DFT results

compound & symmetry & system & functional & calculated min. direct gap [eV] & measured \\
\hline
ScAlN2 & P4/mmm & at 9 GPa & PBE0 & 2.485 & - \\
wurtzite AlN & No. 186 & at 10 gigapascals & DFT-PBEsol & 4.451 & AlN (2H, P63mc) at ambient pressure: band gap = 6.2 eV (300 K) \\
ordered SnHf₀.₅Ti₀.₅O₃ & No. 107 & keeping the Pb₂HfTiO₆ lattice & mBJ & 2.523 & - \\
MgZrO₃ & No. 99 & - & PBE+D3(BJ) & 2.860 & - \\
BN & No. 187 & at 4 gigapascals & HSE06@PBE & 5.704 & BN (hexagonal (layered), P63/mmc): smallest direct gap = 6.42 eV (film, 300 K, photocurrent excitation spectroscopy) \\
Bi₂ScSbSe₂Te₄ & - & free-standing 2D crystal & hybrid DFT (HSE06) & 1.671 & - \\
Cs₂CuInBr₆ & No. 139 & - & DFT-PBE & 0.980 & - \\
Ga5As4Sb & Cm & +3% uniaxial strain along [010] & r2SCAN+D3(BJ) & 0.589 & - \\
Mo₂WO₉ & No. 164 & - & hybrid DFT (HSE06) & 1.277 & - \\
ordered Na₀.₅Li₀.₅TaO₃ & No. 146 & - & GW (G0W0 from PBE) & 4.805 & - \\
ordered WSe₁.₅Te₀.₅ & No. 8 & - & optB88-vdW & 1.211 & - \\
2H-WSe2 & P63/mmc & - & B3LYP & 2.584 & smallest direct gap = 1.73 eV (2H) \\
LiBeAs & No. 129 & - & GW (G0W0 from PBE) & 1.984 & - \\
Cd₃SSe₂ & No. 146 & +1% biaxial strain parallel to (0001) & HSE06@PBE & 1.517 & - \\
Ga3AlN4 & P-43m & +1% biaxial strain in the (110) plane & TASK & 3.571 & Ga3AlN4 (alloy, P63mc): band gap = 3.95 eV (film, 106 nm, 300 K, spectroscopic ellipsometry) \\
GeSi3 & Pmn21 & -1.5% biaxial strain in the (010) plane & PBEsol+SOC & 0.192 & - \\